compound, symmetry, case, functional, remark, result, experimental value
VMo2, No. 139, -, DFT (r2SCAN), -, lattice parameter a 3.092 Å; c 9.269 Å; volumetric mass density 9.101 g/cc; average nearest-neighbor distance 2.672 Å, -
Tl2ZrF6, No. 164, -, DFT (r2SCAN), -, lattice parameter a 6.120 Å; c 4.807 Å; volumetric mass density 6.540 g/cc; average nearest-neighbor distance 2.188 Å; shortest F–neighbor distance in the first coordination shell 2.018 Å; longest F–X distance (X = first-shell neighbor) 2.018 Å, -
NbSi5C6, P3m1, -, DFT-LDA, -, DOS near EF (about ±0.4 eV) 0.206 states/eV per atom, -
AgAlSe2, No. 156, -0.5% biaxial strain parallel to (0001), DFT (r2SCAN), -, out-of-plane strain ε⊥ for the (0001) orientation 0.269 %, -
Hf5Cr, No. 65, -, HSE12s, -, softest optical mode frequency at q = 0 (negative if unstable) 28.42 cm^-1, -
anosovite-type Ta3N5, -, -, DFT (r2SCAN), -, lattice parameter a 3.872 Å; b 10.26 Å; c 10.30 Å; volumetric mass density 9.950 g/cc; average nearest-neighbor distance 1.994 Å; shortest N–neighbor distance in the first coordination shell 1.947 Å, "a = 3.893, b = 10.264, c = 10.264 Å (diffraction, on the paper's own axes), density = 9.85 g/cm³"
ZrPt2Zn, No. 225, -, hybrid DFT (HSE06), -, DOS near EF (about ±0.2 eV) 0.393 states/eV per atom; average Fermi velocity 8.477 10⁵ m/s, -
FePdPt2, P4/mmm, -, DFT (r2SCAN), -, cell volume per atom 14.6 Å³/atom, -
BiTeS2, No. 5, -, PET-OMat-S+D3(BJ) (machine-learned potential), without LO-TO splitting, highest phonon wavenumber at q = 0 (without LO–TO splitting) 300 cm^-1, -
BaLa2ZnSe5, No. 140, cell parameters taken from BaLa2ZnS5, hybrid DFT (HSE06), -, calculated energy gap 1.45 eV, -
CdIr2Sn2, No. 164, +1% biaxial strain parallel to (0001), HISS, -, DOS near EF (about ±0.2 eV) 0.296 states/eV per atom; strain energy 3.122 meV per atom; half-trace of the in-plane stress tensor (compression negative) 2.535 GPa, -
InAlSe3, No. 12, at 3 GPa, r2SCAN+D3(BJ), -, longest Se–X distance (X = first-shell neighbor) 2.769 Å; volume strain εV -8.065 %, -
P2S3, No. 2, cell parameters taken from As2S3, M06-SX, -, calculated energy gap 3.05 eV, -
Ba2Mg, No. 139, cell parameters taken from Ba2Al, vdW-DF2, -, softest optical mode frequency at q = 0 (negative if unstable) 60.94 cm^-1, -
OsHBr6, C2/m, at 4 GPa, DFT-LDA, -, net magnetization 0.00 μ_B/atom, -
Ni2RhAl, No. 123, -, r2SCAN-L, -, cell volume per atom 12.2 Å³/atom, -